Simulation summary

[r2SCAN meta-GGA] VTaGe4 (C2/m, no. 12): volume per atom = 15.3 Å3/atom
[HSE12] Na2PdPtP2S8 (Fmmm, no. 69): volume per atom = 24.3 Å3/atom
[HISS] NaRhS2 (R-3m, no. 166): volume per atom = 17.5 Å3/atom
[DFT (PBEsol)] Sn7Si (R3m): volume per atom = 32.9 Å3/atom
[PBEsol+U] CaIrCuZn (R3m): volume per atom = 19.1 Å3/atom
[SevenNet-0 (machine-learned potential)] CsTlTiCl5Br (Imm2, no. 44): volume per atom = 32.6 Å3/atom
[MACE-MPA-0+D3(BJ) (machine-learned potential)] CdMg7O8 (P3m1): volume per atom = 12.3 Å3/atom
[r2SCAN+D3(BJ)-ATM] BaTa2F6 (P-31m, no. 162): volume per atom = 14.8 Å3/atom
[HISS] Ba2CrSbO6 (Fm-3m, no. 225): volume per atom = 12.8 Å3/atom
[SevenNet-l3i5 (machine-learned potential)] AgSnGaF6 (P3, no. 143), +1.5% (0001) biaxial strain: volume per atom = 15.6 Å3/atom
[Stillinger-Weber (force field)] Hg4ZnSSe4 (R3m): volume per atom = 26.3 Å3/atom
[DFT (PBEsol)] V2SiO5 (I41/amd, no. 141), uniaxial [001] strain of -1.5%: volume per atom = 10.9 Å3/atom
[DFT (PBEsol)] Sr4ZnCdBi4 (Cm), +2.4% biaxial strain in the (001) plane: volume per atom = 33.9 Å3/atom
[r2SCAN meta-GGA] beta-Nb2N (P-31m): volume per atom = 13.5 Å3/atom
[WC] carborundum (P42/mnm, no. 136), +1.6% (001) biaxial strain: volume per atom = 11.1 Å3/atom [measured: unstrained SiC (R3m): volume 10.34 Å³/atom (diffraction)]
[HSE06 hybrid DFT] cadmium hafnate (R-3, no. 148): volume per atom = 13.2 Å3/atom